DFT results

Task: estimate the DFT-PBEsol result for Hf₂CuIr (Fm3̄m).
Answer: Poisson's ratio (Hill average) 0.377, longitudinal speed of sound in a polycrystal 4.056 km/s, transverse speed of sound in a polycrystal 1.800 km/s and elastic Debye temperature 236.3 K

Q: What does r2SCAN+rVV10 give for PtRh₄Ti₅ (P4/mmm)?
A: The formation energy is -0.8 eV per atom.

Q: What does DFT-PBEsol give for rock-salt tantalum(IV) carbide (Fm3̄m)?
A: The density of states within about 0.2 eV of the Fermi level is 0.310 states/eV per atom, the mean Fermi velocity is 9.601 10⁵ m/s, the Drude plasma energy (mean over directions) is 8.318 eV and the resistivity times mean free path, ρλ (mean over directions) is 6.919 10⁻¹⁶ Ω m².
Experimentally, TaC (Fm-3m) has a plasma energy of 7.9 eV (fit to optical phase data).

Task: estimate the BEEF-vdW result for Ag₂In₄Ni₂Bi₃Sb (C2).
Answer: volume 24 Å³ per atom

Q: What does DFT-PBEsol give for ZnV₂Ga₄ (I4/mmm)?
A: The lowest optical phonon at the zone centre (negative if imaginary) is -50.09 cm⁻¹.

Task: estimate the DFT-HSE06 result for Sr₂Au (Cmce) (at the lattice parameters of Ba₂Au).
Answer: calculated band gap 0.0 eV

Q: What does DFT-PBEsol give for CdGa (P6̄m2)?
A: The volume is 20 Å³ per atom.

Q: What does rMS-RPBEl give for CoPdZn₁₀ (C2/m)?
A: The calculated band gap is 0.0 eV.